| compound | symmetry | case | method | atomic volume [Å³/atom] | expt. |
|---|---|---|---|---|---|
| CsMgTaO4 | #2 | - | r²SCAN | 16.5 | - |
| CuPS | Cmc21 | - | HSEsol | 16.9 | - |
| Na4Ti3O6 | #166 | - | r²SCAN | 11.9 | - |
| PbThI6 | P-31c | - | r2SCAN+rVV10 | 44.4 | - |
| yttrium oxyiodide | #129 | - | HSE06+D3 | 22.4 | - |
| OsTa3S6 | #182 | - | r²SCAN | 17.1 | - |
| ScNiGe | Pnma | - | r²SCAN | 15.4 | - |
| K2Hg3Se4 | #62 | without spin polarization | r2SCAN+rVV10 | 28.9 | - |
| NiRhZn2 | #225 | - | r²SCAN | 12.5 | - |
| cesium tetrathioantimonate | #114 | - | r²SCAN | 38.2 | Cs3SbS4 (Pnma): volume 36.21 Å³/atom (298 K, diffraction) |
| AlO(OH) | Fdd2 | - | r²SCAN | 7.0 | AlO(OH) (Pnma): volume 7.38 Å³/atom (diffraction) |
| Zn3Fe3O8 | #166 | - | r2SCAN+U | 10.6 | - |
| NaCa4As3 | #1 | - | r²SCAN | 27.5 | - |
| MgAl2Se4 | #82 | - | PBE | 26.2 | - |
| Hf3GeO8 | #215 | - | PBE | 10.9 | - |
| Mn5Ge3 | #193 | - | r²SCAN | 14.0 | - |
| Al3CrO6 | #146 | - | PBE | 9.1 | - |
| lithium thioindate | #115 | - | r²SCAN | 22.7 | LiInS2 (Pna21): volume 22.43 Å³/atom (diffraction) |
| CrAs2O7 | P21 | - | r2SCAN+U | 13.5 | - |
| SrY2BeO5 | #140 | - | PBE | 12.0 | - |
| Nb4Rh5As5 | #82 | - | r²SCAN | 18.4 | - |
| LiGe2VO6 | #2 | - | r2SCAN+U | 9.4 | LiGe2VO6 (P21/c): volume 11.04 Å³/atom (diffraction) |
| Cs2CrTiCl6 | #5 | - | r2SCAN+U | 28.9 | - |
| Au2TlP2 | Cmcm | - | r²SCAN | 21.3 | - |
| NaSrSb | F-43m | - | r2SCAN+rVV10 | 36.6 | - |
| La2RhIrGe2 | #115 | - | r²SCAN | 22.1 | - |
| Hg3Cl2 | Pa-3 | - | r2SCAN+rVV10 | 34.1 | - |
| CuZnO2 | #115 | - | r²SCAN | 11.4 | - |
| W | Im-3m | no spin | r²SCAN | 15.9 | W (Im-3m): volume 15.85 Å³/atom (diffraction) |
| ScWI6 | #225 | - | r2SCAN+rVV10 | 44.7 | - |
| K5Cu3Br9 | Cm | - | r2SCAN+rVV10 | 29.4 | - |
| N2S3O2·H2O | #8 | - | r2SCAN+D4 | 14.1 | - |